Computed values

Ir$_{3}$Zn$_{2}$Si [Cmmm, orthorhombic], (001) face by DFT-r2SCAN => vacuum work function 4.10 eV
Al$_{2}$Zr$_{5}$N$_{3}$ [R$\bar{3}$m, rhombohedral], (01$\bar{1}$2) face by DFT-r2SCAN => vacuum work function 3.44 eV
BaAl$_{2}$Te$_{4}$ [P4/nbm, tetragonal] by DFT-HSE06 => calculated minimum direct band gap 2.33 eV
cubic perovskite RbUO$_{3}$ by DFT-HSE06 => calculated minimum direct band gap 3.76 eV
Sr$_{2}$TeCl$_{2}$ [P$\bar{3}$m1, trigonal], (0001) face by DFT-r2SCAN => surface formation energy 0.18 J m⁻²
CeZnSn [P6$_{3}$/mmc, hexagonal] by DFT-r2SCAN (remark: the magnetic order is undecided) => largest atomic magnetic moment 1.09 μB, μ_0M_s 0.00 T, magnitude of the spin polarisation of the Fermi-level density of states 0.00 %, E(lowest non-FM order) − E(FM) -2 meV per magnetic atom
CaAl$_{4}$O$_{7}$ [C2/c, monoclinic] by DFT-r2SCAN => volumetric mass density 2.90 g/cm3, signed distance to the hull of all other phases (positive above) 3 meV atom⁻¹, cohesive energy 6.34 eV/atom [lab value: density = 2.91 g/cm³ (monoclinic)]
scheelite-type BaMoO$_{4}$ by PBE0 => formation enthalpy -2.60 eV/atom [lab value: formation enthalpy = -370 kcal/mol (298 K)]
BiInO$_{4}$ [Cmmm, orthorhombic] by r²SCANh => formation enthalpy -1.27 eV/atom
Ag2HgGeSe4 [I-42m], (001) surface by DFT-r2SCAN => ionisation energy 5.22 eV
calcium ferrite-type CaAl$_{2}$O$_{4}$ [Pnma, orthorhombic], (110) face by DFT-r2SCAN => surface formation energy 1.70 J m⁻²
α-NbO2 [I41/a] by DFT-r2SCAN => volumetric mass density 5.88 g/cm3, signed distance to the hull of all other phases (positive above) -20 meV atom⁻¹, cohesive energy 6.83 eV/atom [lab value: density = 5.9 g/cm³ (X-ray), cohesive energy = 6.9272 eV per atom (tetragonal, 0 K)]
Sc2SiTe [R-3m] by DFT-r2SCAN => calculated band gap E$_{g}$ 0.00 eV
MoCoSi [Pnma, orthorhombic] by the RPA on a reaction (on r²SCAN's orbitals) => energy released on reaction with solid S (RPA) 1.33 eV per S atom
L21 ScPd$_{2}$Al, NM calculation by DFT-r2SCAN => shear modulus G 43.6 GPa, Young's modulus E 119 GPa
Nb$_{3}$P [I$\bar{4}$, tetragonal], (110) face by DFT-r2SCAN => surface formation energy 2.07 J m⁻²
LiVTe$_{2}$ [C2/m, monoclinic] by r²SCAN+rVV10 => formation enthalpy -0.78 eV/atom
Mg3(BO3)(OH)2F [P21/m] by DFT-r2SCAN => ion-clamped dielectric constant 2.50
MnCoGa [I4mm, tetragonal] by PBEsol+DMFT at 600 K with a fixed double counting, paramagnetic => DMFT gap in the paramagnetic phase 0.0 eV, largest unscreened (instantaneous) local moment along one axis within DMFT 3.48 μB, largest dynamically screened local magnetic moment along a single axis in the paramagnetic phase (DMFT) 3.27 μB
OsAsP [P2/m, monoclinic] by DFT-r2SCAN => volumetric mass density 10.29 g/cm3, signed distance to the hull of all other phases (positive above) 43 meV atom⁻¹, cohesive energy 5.19 eV/atom
TlNbSe$_{2}$ [P$\bar{6}$m2, hexagonal] by DFT-r2SCAN => shear modulus G 32 GPa, Young's modulus E 82 GPa
Ni$_{6}$Pt$_{5}$ [P1, triclinic] by DFT-r2SCAN => formation enthalpy -0.09 eV/atom
Fe$_{9}$Co$_{7}$ [Pm$\bar{3}$m, cubic] by DFT-r2SCAN => largest atomic magnetic moment 3.04 μB, μ_0M_s 2.45 T, magnitude of the spin polarisation of the Fermi-level density of states 27 %, E(lowest non-FM order) − E(FM) 115.5 meV per magnetic atom
Pd$_{7}$Zn [Fm$\bar{3}$m, cubic] by revTPSS => volume 14.3 A^3/atom
CaTiO$_{3}$ [R$\bar{3}$, rhombohedral], NM calculation by DFT-r2SCAN => bulk elastic modulus 150 GPa [lab value: CaTiO3 (GdFeO3-type perovskite, Pnma): bulk modulus = 171 GPa (isothermal, from high-pressure compression)]
ZnAl$_{2}$O$_{4}$ spinel [Fd$\bar{3}$m, cubic] by an optimally tuned hybrid with spin-orbit coupling => calculated band gap E$_{g}$ 7.53 eV
Na2UO4 [Pbca] by the RPA on the volume (on PBEsol's orbitals) => equilibrium volume V$_{0}$ within the random phase approximation (RPA) 14.54 A^3/atom [lab value: Na2UO4 (Pccn): volume = 14.49 Å³/atom (diffraction)]
Fe$_{13}$Pt$_{3}$ [Amm2, orthorhombic] by DFT-r2SCAN => volumetric mass density 10.76 g/cm3, signed distance to the hull of all other phases (positive above) 33 meV atom⁻¹, cohesive energy 4.99 eV/atom, Fermi-level density of states 0.53 per eV per atom
wurtzite-derived BeSiN$_{2}$ by the RPA on formation and cohesion (on r²SCAN's orbitals) => RPA formation energy -1.36 eV/atom, E$_{coh}$ (RPA) 5.66 eV/atom
CsCu$_{2}$P [I4$_{1}$/amd, tetragonal], (100) face by r²SCAN+rVV10 => surface formation energy 0.66 J m⁻²
SrTiN$_{2}$ [P4/nmm, tetragonal] by DFT-r2SCAN => volume 14.5 A^3/atom
AuGa2 [Fm-3m], (111) surface by DFT-r2SCAN => vacuum work function 4.37 eV